Within HSE06, monoclinic Sr<sub>2</sub>Hf<sub>3</sub>O<sub>8</sub> (C2/m, no. 12) is found to have an avg. distance from Hf to its 6 NNs of 2.101 Å.

Hf<sub>2</sub>AlN MAX phase (P6<sub>3</sub>/mmc, no. 194) was studied in MACE-MPA-0 (machine-learned potential), where its lowest optical phonon frequency at Γ (imaginary shown as negative) equals 51.69 cm^-1.

Within r²SCAN, orthorhombic Ba<sub>2</sub>MgS<sub>3</sub> (Immm, no. 71) is found to have a theoretical energy band gap of 2.6 eV.

Within r²SCAN, monoclinic ScGaAl<sub>2</sub>N<sub>4</sub> (Pm, no. 6) (at 4 GPa) is found to have a lattice parameter a of 5.032 Å, a b-axis length of 3.203 Å, a lattice parameter c of 5.635 Å, a ρ of 4.108 g/cm^3, an average nearest-neighbour interatomic distance of 1.900 Å and a d<sub>min</sub>(Ga–first shell) of 1.933 Å.

Within r2SCAN+D3(BJ), triclinic InClBr<sub>2</sub> (P1, no. 1) (remark: without LO-TO splitting) is found to have a highest Γ-point phonon frequency of 258 cm^-1.

Within PBEsol, tetragonal CdIn<sub>2</sub>SiN<sub>4</sub> (I-42m, no. 121) (remark: doubtful) is found to have a static ε<sub>r</sub> of 13.

orthorhombic ScAlSi (Cmcm, no. 63) was studied in r2SCAN-L, where its electronic density of states near the Fermi level (within about 0.2 eV) equals 0.307 states/eV per atom.

Within PBEsol, tetragonal ordered Mo<sub>0.5</sub>W<sub>0.5</sub>O<sub>3</sub> (P4/n, no. 85) is found to have a volume of 13 Å^3/atom.

D022 TaPd<sub>3</sub> (I4/mmm, no. 139) (+3% biaxial strain in the (001) plane) was studied in CHGNet 0.3.0 (machine-learned potential), where its volume equals 16 Å^3/atom. As measured, unstrained TaPd3 (I4/mmm) has a volume of 15.01 Å³/atom (diffraction).

Within PBEsol, Cu2Ag2Zn (I4/mmm) (remark: without LO-TO splitting) is found to have a highest Γ-point phonon frequency of 216 cm^-1.

rhombohedral NiYScSiO<sub>6</sub> (R3, no. 146) was studied in HSE06, where its formation enthalpy equals -3.0 eV/atom.

AgAl3P2Se2 (P-4m2) was studied in r²SCAN (remark: without LO-TO splitting), where its highest Γ-point phonon frequency equals 455 cm^-1.

rhombohedral ordered Cd<sub>0.2</sub>Zn<sub>0.8</sub>O (R3m, no. 160) (+1% biaxial strain in the (0001) plane) was studied in HSE06, where its lattice parameter a equals 3.324 Å, its lattice parameter c equals 40.36 Å, its ρ equals 5.854 g/cm^3, its average nearest-neighbour interatomic distance equals 1.991 Å, its d<sub>min</sub>(O–first shell) equals 1.958 Å and its d<sub>max</sub> from O to its first coordination shell equals 2.210 Å.

Within PBEsol, tetragonal RbCsZnO<sub>2</sub> (I4mm, no. 107) is found to have an incompressibility of 27 GPa.

Within r2SCAN+D3(BJ), orthorhombic Zn<sub>2</sub>GeO<sub>4</sub> (zinc germanate) (Imma, no. 74) is found to have a formation enthalpy of -1.7 eV/atom.

LuZrTi2P2 (I4mm) was studied in PBEsol, where its lowest optical phonon frequency at Γ (imaginary shown as negative) equals 128.0 cm^-1.

Within PBEsol, tetragonal ordered Rb<sub>1.5</sub>K<sub>0.5</sub>Se (P-4m2, no. 115) is found to have a harmonic mean of the directional hole effective masses of 2.338 m₀, a Hill-averaged shear modulus G<sub>H</sub> of 7.22 GPa, a Hill-averaged Young's modulus of 18.82 GPa, a C<sub>11</sub> of 25.27 GPa and a C<sub>12</sub> of 12.55 GPa.

rhombohedral In<sub>7</sub>P<sub>2</sub>As<sub>5</sub> (R3m, no. 160) was studied in HISS, where its theoretical minimum direct energy gap equals 1.050 eV and its harmonic mean of the directional hole effective masses equals 0.143 m₀.

rhombohedral Ba<sub>3</sub>La<sub>3</sub>YO<sub>9</sub> (R3, no. 146) was studied in r2SCAN+D3(BJ), where its effective mass of electrons equals 0.59 m₀.

NaCaAsO4 (I-4) was studied in WC (remark: doubtful), where its harmonic mean of the directional hole effective masses equals 6.206 m₀.

Sr2AsCl (R-3m) was studied in r²SCAN, where its harmonic mean of the directional hole effective masses equals 0.709 m₀.

Within r2SCAN+D3(BJ)-ATM, trigonal InGeO<sub>3</sub> (P-31m, no. 162) is found to have an effective mass of electrons of 0.26 m₀.

Within HISS, orthorhombic SiS<sub>2</sub> (silicon disulfide) (Pnnm, no. 58) is found to have a theoretical minimum direct energy gap of 2.539 eV.

Within r²SCAN, monoclinic NaAgNb<sub>6</sub>O<sub>16</sub> (C2, no. 5) is found to have a formation enthalpy of -2.7 eV/atom.

Within LDA, ZrTiSnSe6 (P3m1) is found to have an electronic density of states near the Fermi level (within about 0.2 eV) of 0.202 states/eV per atom.

Within PBEsol, tetragonal MgScTa (I4mm, no. 107) is found to have a direction-averaged ρλ of 22.26 10⁻¹⁶ Ω m², a product of resistivity and electron mean free path in the ab plane of 17.26 10⁻¹⁶ Ω m², a ρλ product along [001] of 52.94 10⁻¹⁶ Ω m², a ν<sub>VRH</sub> of 0.309, a longitudinal wave speed c<sub>L</sub> in a polycrystal of 4.213 km s⁻¹ and an aggregate shear-wave velocity V<sub>S</sub> of 2.214 km s⁻¹.

Within r²SCAN, orthorhombic PtBiTe (Pmn2<sub>1</sub>, no. 31) is found to have a ρ of 11.14 g/cm^3, an average nearest-neighbour interatomic distance of 2.745 Å, a lattice parameter a of 4.251 Å, a b-axis length of 5.563 Å, a lattice parameter c of 6.706 Å and an average distance from the Bi site to its 4 nearest neighbors of 2.852 Å. Measurements on PtBiTe (maslovite, Pa-3) find a density of 11.81 g/cm³ (calculated from X-ray cell).

orthorhombic BaZn<sub>2</sub>AlGe (Imm2, no. 44) was studied in r²SCAN, where its electrical resistivity at 300 K equals 29 uOhm cm.

Within HSE06, tetragonal Zn<sub>2</sub>SnS<sub>4</sub> (I-4, no. 82) is found to have a formation enthalpy of -0.7 eV/atom.

Within AM05, triclinic AgGeSiAs<sub>2</sub>P (P1, no. 1) (remark: doubtful: it includes the strain energy of another functional's geometry) is found to have a formation energy referenced to the Cm phases of AgGeSiP<sub>3</sub> and AgGeSiAs<sub>3</sub> of 9.274 meV/atom.

Within PBEsol, SrSnPbTe3 (Imm2) (remark: without LO-TO splitting) is found to have a highest Γ-point phonon frequency of 149 cm^-1.

tetragonal K<sub>4</sub>InI<sub>5</sub> (I4/m, no. 87) was studied in PBEsol, where its one-third of the trace of the high-frequency dielectric tensor equals 3.655, its long-wavelength refractive index n<sub>∞</sub> averaged over polarisation directions equals 1.912 and its refractive index difference n<sub>e</sub> − n<sub>o</sub> equals 0.096.